Calculated properties

Task: estimate the DFT-LDA result for PbCdI4 [R-3m, No. 166].
Answer: volume 36.5 Å³ per atom

Q: What does PET-MAD-S 1.6 (machine-learned potential) give for CaPbAl4S8 [P422, No. 89] (remark: without LO-TO splitting)?
A: The highest zone-center phonon frequency is 524 cm⁻¹.

Q: What does BLYP+D3 give for InGaAl2O6 [R3] (R3 order with 62% unlike pairs) (remark: doubtful: it includes the strain energy of another functional's geometry)?
A: The formation energy is -2.51 eV per atom.

Q: What does DFT (PBEsol) give for ordered Sn0.25Si0.75O2 [C2/m, No. 12] (at 3 GPa)?
A: The hole mass (harmonic mean over directions) is 1.281 m_e.

As measured, ZnTiO3 (R-3) has a formation enthalpy of -309.1 kcal/mol (298 K).
Task: estimate the LAK result for ilmenite-type ZnTiO3 [R-3, No. 148] (remark: doubtful: it includes the strain energy of another functional's geometry).
Answer: formation energy -2.76 eV per atom

Task: estimate the DFT (PBEsol) result for Be [P42/mnm, No. 136] (remark: doubtful: it includes the strain energy of another functional's geometry).
Answer: energy relative to the bcc structure -46.98 meV/atom

When ZnTe (P63mc) is measured, the band gap is 2.3 eV (nanostructure, micro-photoluminescence of single nanowires at room temperature).
Q: What does r2SCAN meta-GGA give for wurtzite ZnTe [P63mc, No. 186]?
A: The calculated smallest direct gap is 1.962 eV.

Task: estimate the DFT (PBE) result for Nb4BPTe2 [P-3m1] (+1.5% biaxial strain in the (0001) plane).
Answer: volume 18.4 Å³ per atom

Task: estimate the MACE-MPA-0 (machine-learned potential) result for HgSiSb2 [R3m] (at 1.5 GPa).
Answer: volume 31.3 Å³ per atom

Q: What does DFT (PBEsol) give for InLiH2F2 [R3m] (at 8 GPa)?
A: The hole mass (harmonic mean over directions) is 0.720 m_e.

Task: estimate the PET-OMat-S (machine-learned potential) result for HfTi3Nb2N6 [P4/mmm, No. 123].
Answer: shear modulus (Hill average) 131.0 GPa, Young's modulus (Hill average) 337.8 GPa, elastic constant C11 453.6 GPa, elastic constant C12 232.8 GPa, elastic constant C13 135.2 GPa and elastic constant C33 493.6 GPa

In experiments on WSi2 (I4/mmm), the highest zone-centre phonon is 450 cm⁻¹ (film, Raman scattering).
Task: estimate the DFT (PBEsol) result for C40 WSi2 (-1% biaxial strain in the (11-20) plane) (remark: without LO-TO splitting).
Answer: highest zone-center phonon frequency 435 cm⁻¹

Q: What does r2SCAN meta-GGA give for Sn5C3 [P-43m]?
A: The shear modulus (Hill average) is 42.27 GPa, the Young's modulus (Hill average) is 109.7 GPa, the elastic constant C11 is 133.7 GPa, the elastic constant C12 is 68.53 GPa, the elastic constant C44 is 50.34 GPa and the Poisson's ratio (Hill average) is 0.297.

Q: What does vdW-DF-cx give for K3TaO8 [I-42m, No. 121]?
A: The formation energy is -1.68 eV per atom.

Q: What does optB88-vdW give for a two-dimensional structure of Ge2PBr (-2% biaxial strain in its plane)?
A: The ionization potential is 5.40 eV.

Experiment gives unstrained NaMnO2 (C2/m) a volume of 10.70 Å³/atom (diffraction).
Q: What does SevenNet-l3i5+D3(BJ) (machine-learned potential) give for NaMnO2 [P2/c, No. 13] (-2.4% biaxial strain in the (010) plane)?
A: The volume is 10.7 Å³ per atom.

Task: estimate the DFT (PBE) result for Mg2Hg2Se3Te [Pm, No. 6] (remark: doubtful: it includes the strain energy of another functional's geometry).
Answer: formation energy -0.72 eV per atom

Task: estimate the DFT (PBE) result for Ge2As2Te5 [P-3m1, No. 164] (+0.8% biaxial strain in the (0001) plane).
Answer: calculated smallest direct gap 0.362 eV

Q: What does DFT (PBE) give for ordered W0.5Mo0.5Se3 [P4mm, No. 99]?
A: The formation energy is 0.10 eV per atom.

Q: What does DFT (PBE) give for ordered Mg0.5Zn0.5O [P4/mmm, No. 123] (-0.75% biaxial strain in the (100) plane)?
A: The lowest optical phonon at the zone centre (negative if imaginary) is 180.3 cm⁻¹ and the mean electronic relative permittivity is 4.277.

Task: estimate the DFT (PBEsol) result for Cs2CdSnBr5Cl [Amm2, No. 38] (on the lattice of Cs2PbSnBr5Cl).
Answer: hole mass (harmonic mean over directions) 0.281 m_e

Task: estimate the DFT (PBEsol) result for W4MoN5 [Amm2] (+2% uniaxial strain along [010]).
Answer: density of states within about 0.2 eV of the Fermi level 0.533 states/eV per atom

Q: What does DFT (PBE) give for CrGa2O4 [Fd-3m, No. 227] (remark: not the ground state; doubtful)?
A: The density of states within about 0.4 eV of the Fermi level is 0.491 states/eV per atom.

Task: estimate the r2SCAN+rVV10 result for CsCl-type MgAu.
Answer: calculated band gap 0.00 eV